Simulation summary

Compound & Symmetry & System & Functional & V/N [Å^3/atom] & experiment \\
\hline
In$_4$N$_2$PSb & P3m1 & - & PET-OMat-S (machine-learned potential) & 22.7 & - \\
InAl3AsSb3 & R3m & - & HSE06 hybrid DFT & 29.1 & - \\
Nb2WMo & P4/mmm & - & OFR2 & 16.5 & - \\
Rb$_2$K$_2$SeS & Pmn2$_1$ & - & HSE06 hybrid DFT & 34.7 & - \\
yttrium titanium niobium silicide Y$_2$TiNbSi$_2$ & P$\bar{4}$m2 & - & optB88-vdW & 20.6 & - \\
La$_2$Al$_2$SeS$_3$ & Pm & - & AM05 & 21.3 & - \\
Ru2RhAl3 & P4/mmm & - & MS-PBEl & 13.3 & - \\
Hf-Ir-Sn compound HfIrSn & F$\bar{4}$3m & - & DFT-LDA & 20.3 & - \\
strontium hafnium fluoride SrHfF$_6$ & Fm$\bar{3}$m & - & SevenNet-l3i5 (machine-learned potential) & 21.8 & SrHfF6 (P21/c): volume 15.94 Å³/atom (293 K, diffraction) \\
MgInAlTe4 & I-4 & -2% uniaxial strain along [100] & DFT (PBEsol) & 32.7 & - \\
SrPbO3 & C2/m & - & DFT (PBEsol) & 16.3 & SrPbO3 (Pnma): volume 14.54 Å³/atom (diffraction) \\
Ti-Ta compound TiTa$_4$ & R$\bar{3}$m & - & PET-OMAD-S (machine-learned potential) & 17.4 & - \\
zinc blende Si$_{0.5}$Ge$_{0.5}$ & - & under uniaxial strain of +2.25% in the [110] direction & DFT (PBEsol) & 21.5 & - \\
SrCaMgAsSb & Cmc21 & - & DFT (PBEsol) & 28.7 & - \\
scandium aluminum nitride Sc$_3$AlN & Cmmm & - & TM & 17.2 & - \\
titanite-type CaGe2O5 & C2/c & - & r2SCAN+D3(BJ)-ATM & 11.3 & CaGe2O5 (P1): volume 11.28 Å³/atom (diffraction) \\